First-principles data

SrCa2La (P4/mmm) by PET-OMAD-S (machine-learned potential) => volume 40.8 Å³ per atom
MoSTe (No. 8), isolated sheet, 1-layer by PBE+D3(BJ) => VBM depth below vacuum 5.12 eV
Sn3MgO4 (No. 38), isolated sheet, N = 2 layers by vdW-DF (remark: doubtful) => me* 0.45 m_0
ZrSnSi2O8 (Immm) by RPBE => calculated bandgap 1.77 eV
ordered CdSe0.2Te0.8(010) slab (No. 160), slab thickness = 9.1 Å by PBE => VBM depth below vacuum 5.25 eV
stishovite (SiO2) (P42/mnm), (100) surface, 4.2 Å film by non-SCC DFTB (tight binding) => surface energy σ 0.93 J/m²; vs observed: SiO2 (phase not stated): mean surface energy 0.3 J/m²
Al4BAs4Sb (Cm), Zn substituting for Al (site 3 of 4), 25% Zn by mBJ => calculated largest gap near EF 0.608 eV, calculated energy gap between occupied and unoccupied states 0.000 eV
CdSnMoO6 (No. 149), neutral O vacancy, 27 atoms/cell by PW91 (remark: doubtful: the moment doesn't fit the electron count, so bands are partly filled on this k-mesh) => total magnetic moment per cell 1.882 Bohr magnetons, highest spin moment of any atom 0.467 Bohr magnetons
AlBN2 (No. 8) by GLLB-SC => calculated minimum direct energy gap 5.027 eV
BiSbTe2 (No. 156), neutral antisite Te on the Sb sublattice (site 3 of 3), relative to the pure elements, supercell of 36 atoms by PET-MAD-S 1.6 (machine-learned potential) (remark: doubtful: it relaxed to a cell whose proportions differ from the given one's by over 8%) => E_f -0.14 eV
Ga2PAs (Pmn21), (100) surface, 4.0 Å film by PET-OMAD-S (machine-learned potential) => surface energy σ 0.60 J/m²
quaternary Heusler MnFeCoSi, neutral antisite Mn on the Co sublattice, 32 atoms/cell by LDA => electronic DOS in a window of about ±0.4 eV centered on the Fermi energy 1.011 states/eV per atom, spin polarisation near the Fermi level 17.56 %, total magnetic moment per cell 27.35 Bohr magnetons, highest spin moment of any atom 2.328 Bohr magnetons
InGaPAs(11-20) slab (No. 156), slab thickness = 6.1 Å by PBEsol => surface energy σ 0.55 J/m²
Heusler LiAg2Sn by PBE+D2 => electronic DOS in a window of about ±0.2 eV centered on the Fermi energy 0.228 states/eV per atom, avg. Fermi velocity vF 12.14 10⁵ m/s
MnFe2 (No. 164) by SevenNet-l3i5 (machine-learned potential) => Hill-averaged shear modulus GH 56.64 GPa, Young's modulus (Voigt–Reuss–Hill average) 154.2 GPa, C11 334.1 GPa, C12 128.6 GPa, C13 82.14 GPa, C33 413.9 GPa
HfZrNb2O8 (No. 121) by PBEsol (remark: doubtful) => electronic DOS in a window of about ±0.4 eV centered on the Fermi energy 0.509 states/eV per atom
trirutile magnesium ditantalate(001) slab, slab thickness = 13.8 Å by PBEsol => calculated bandgap 2.63 eV; vs observed: MgTa2O6 (P42/mnm): optical gap 4.28 eV (at an unstated temperature, from the absorption edge in transmission, on a single crystal)
AgAu(101) slab (No. 123), slab thickness = 14.1 Å by PBEsol => mean NN distance 2.850 Å, slab thickness between the outermost nuclei 11.74 Å, minimum nearest-neighbour distance 2.839 Å
CoNiSi4(101) slab (No. 123), slab thickness = 6.2 Å by PBEsol => surface energy σ 1.50 J/m²
BaFe2S3 (No. 63) by PBE (remark: doubtful) => lattice constant a 8.754 Å, lattice constant b 10.72 Å, length of lattice vector c 5.178 Å, mass density 4.719 g/cm³, mean NN distance 2.351 Å, minimum nearest-neighbour distance 2.169 Å; vs observed: a = 8.787, b = 11.225, c = 5.288 Å (orthorhombic ladder structure, 295 K, neutron powder diffraction, on the paper's own axes)
face-centered cubic magnesium metal, neutral interstitial H atom, relative to the pure elements, supercell of 36 atoms by PET-OMat-S (machine-learned potential) => E_f 0.09 eV
SnSi4C3Ge2 (No. 156) by PW91 => electronic DOS in a window of about ±0.2 eV centered on the Fermi energy 0.144 states/eV per atom
Y2ScInAl8N12 (No. 8) by r2SCAN => mass density 4.144 g/cm³, mean NN distance 1.935 Å, lattice constant a 11.67 Å, lattice constant b 9.958 Å, length of lattice vector c 5.697 Å, β (conventional cell) 119.2 °
WTeS (C2/m), sheet, 2 layers by vdW-DF2 => me* 0.36 m_0
SnCd2F6(100) slab (No. 139), slab thickness = 5.9 Å by HSE06@PBE => calculated bandgap 2.87 eV
ferroelectric lithium metatantalate by PBEsol => volume 10.5 Å³ per atom; vs observed: volume 10.56 Å³/atom (diffraction)
ThCr2Si2 (I4/mmm), Hf substituting for Th, 1 in 5 by PBEsol => electronic DOS in a window of about ±0.4 eV centered on the Fermi energy 0.810 states/eV per atom, total magnetic moment per cell 0.000 Bohr magnetons, highest spin moment of any atom 1.878 Bohr magnetons
2H-vanadium(IV) sulfide, isolated sheet, N = 5 layers by LDA => net magnetization 0.20 μB/atom
CoNiSi2(010) slab (No. 26), slab thickness = 5.7 Å by PBE => calculated bandgap 0.00 eV
V2RhCoGe2(100) slab (No. 31), slab thickness = 3.7 Å by PBEsol => E_vac − EF 4.65 eV
InAlAsSb(11-20) slab (No. 156), slab thickness = 8.5 Å by PBE => EA 3.70 eV
WMo3Se2Te6 (P3m1), Bi substituting for Mo (site 1 of 3), 1 in 9 by rVV10 => lattice constant a 3.610 Å, length of lattice vector c 27.68 Å, average of the 6 shortest interatomic distances from the doping site 3.002 Å, ΔV/V (per-atom volumes) 3.280 %